Mn4Fe2AlGa in Pmmm
functional: r²SCAN
spin polarisation near the Fermi level: 58.24 %
maximum site-projected spin moment: 2.700 μB

Ir₂Co₇Ni in P3m1, No. 156, external pressure of 5 GPa
functional: GGA-PBEsol
V/N: 11.2 Å³/atom

Cu2CoAl4 in P4/mmm
functional: LDA
heat of formation: -0.33 eV/atom

C₆H₅FN₂O₂ in P2₁/c, No. 14
functional: rVV10
remark: doubtful
electron band mass: 3.08 m_0

TaC in P6̄2m, No. 189, (101̄0) biaxial strain, ε = -3%
functional: LDA
electronic DOS in a window of about ±0.2 eV centered on the Fermi energy: 0.630 states/eV per atom

KRuAlH₆ in P312, No. 149
functional: r²SCAN
electron band mass: 0.88 m_0

HfPdSi in Pnma, No. 62, (001) biaxial strain, ε = -3%
functional: PET-MAD-S 1.6 (machine-learned potential)
V/N: 15.4 Å³/atom
lab value: unstrained HfPdSi (Pnma): volume 16.05 Å³/atom (diffraction)

HfZr₃Co₄Pt₄In₄ in P4̄3m, No. 215, up-up-down-down spin configuration
functional: HSE
magnetic moment per atom: 0.00 μB per atom

ReF₆ in R3̄, No. 148
functional: r2SCAN+D3(BJ)
ρ_calc: 5.143 g/cm³
mean nearest-neighbour distance: 1.837 Å
lattice parameter a: 4.938 Å
lattice constant c: 13.77 Å
average nearest-neighbor distance at the 6-coordinate Re site: 1.837 Å
lab value: ReF6 (phase not stated): density 4.06 g/cm³ (solid, below melting point)

NpRh₂Ge₂ in I4/mmm, No. 139
functional: HSE
V/N: 17.9 Å³/atom

Ti₂Ta₅ in R3̄m, No. 166, uniaxial strain ∥ [112̄0]: -1%
functional: GGA-PBEsol
electronic DOS in a window of about ±0.2 eV centered on the Fermi energy: 1.641 states/eV per atom
strain energy Es: 0.889 meV/atom
uniaxial stress σ (positive in tension): -1.482 GPa

Ba4Ta2O9 in P63/m, +2.4% uniaxial strain along [1-100], other dimensions held
functional: r²SCAN
strain energy Es: 4.496 meV/atom
uniaxial stress σ (positive in tension): 3.278 GPa

TiNbN in P4/nmm, No. 129
functional: PET-OMat-S (machine-learned potential)
heat of formation: -1.13 eV/atom

V₄Mo₃Mn in P4/mmm, No. 123
functional: GGA-PBEsol
heat of formation: -0.14 eV/atom

Pd₄AgAuSn₂ in P4/nmm, No. 129
functional: r²SCAN
V/N: 16.8 Å³/atom

Sr₂GeO₂Te₂ in C2/m, No. 12
functional: MACE-MPA-0 (machine-learned potential)
V/N: 23.6 Å³/atom